Simulation summary

Within rev-vdW-DF2, an isolated sheet of MoWTe₄ (space group C2/m) (1L) is found to have an ionization energy of 5.00 eV.
As measured, GaAl2N3 (alloy, P63mc) has a band gap of 4.87 eV (film, optical transmittance and reflectance). Within PBE+D3, a (112̄0) slab of GaAl₂N₃ (space group P3m1) (9.4-Å-thick slab) is found to have a calculated band gap of 2.28 eV.
Within GGA-PBE, NaCdGa₂ (space group Fm3̄m) is found to have a bulk modulus of 34 GPa.
A (112̄0) slab of MgZnO₂ (space group R3̄m) (7.6-Å-thick slab) was studied in rigid-ion Morse (force field), where its surface energy equals 1.98 J/m².
In the lab, PbS (Fm-3m) shows a volume of 26.06 Å³/atom (250 K, diffraction). Within PET-MAD-S 1.6 (machine-learned potential), rock-salt PbS is found to have a volume of 26.8 Å³ per atom.
Ta₂O₅ (space group C2/m) was studied in GGA-PBEsol, where its lattice constant a equals 8.560 Å, its lattice constant b equals 6.725 Å, its lattice constant c equals 5.796 Å and its β of the conventional cell equals 131.2 °.
Within PBE+D3(BJ), Lu₄AlGa₃O₁₂ (space group R3) (remark: doubtful: it includes the strain energy of another functional's geometry) is found to have an energy of mixing from LuAlO3 and LuGaO3 in the R32 structure of -0.243 meV/atom.
Within GGA-PBEsol, a (100) slab of Fe₂SeTe (space group Pmmn) (7.8-Å-thick slab) is found to have a surface energy of 0.62 J/m².
A (010) slab of SnSi₃ (space group Fmm2) (film thickness: 14.5 Å, termination: H) was studied in optB88-vdW, where its ionization energy equals 4.57 eV.
Cd₂SeTe (space group R3m) was studied in HSE06@PBE, where its calculated smallest direct gap equals 0.910 eV.
Within r2SCAN meta-GGA, neutral Nᵢ in ε-Hf₃N₂ (35-atom simulation cell, N-rich chemical potentials) (remark: doubtful) is found to have a formation energy of -3.26 eV.
Within GGA-PBEsol, Ta₂RuCo (space group P4/mmm) (remark: not the ground state) is found to have a density of states within about 0.2 eV of the Fermi level of 1.098 states/eV per atom, a spin polarisation near the Fermi level of -10.76 %, a shear modulus (Hill average) of 52.28 GPa, a Young's modulus (Hill average) of 145.6 GPa, an elastic constant C11 of 309.8 GPa and an elastic constant C12 of 186.6 GPa.
Within WC, a (001) slab of B20 PtAl (12.2-Å-thick slab) is found to have a density of states within about 0.2 eV of the Fermi level of 0.241 states/eV per atom.
An isolated sheet of WSSe (space group R3m) (1L) was studied in PBE+D3(BJ) (remark: doubtful), where its ionization energy equals 5.02 eV.
A (010) slab of NbVC (space group P2₁/m) (7.5-Å-thick slab) was studied in GGA-PBEsol, where its surface energy equals 3.31 J/m².
Within GGA-PBE, a thin (100)-oriented layer of Ta₆C₅Si (≈10-Å-thick layer, film plane {110} in the underlying cubic frame, outermost Ta exchanged for Mo) is found to have a mean distance to the nearest neighbour of 2.142 Å, a height between the outermost atoms of 7.943 Å and a distance from a replaced site to the nearest atom of the rest of the film of 2.026 Å.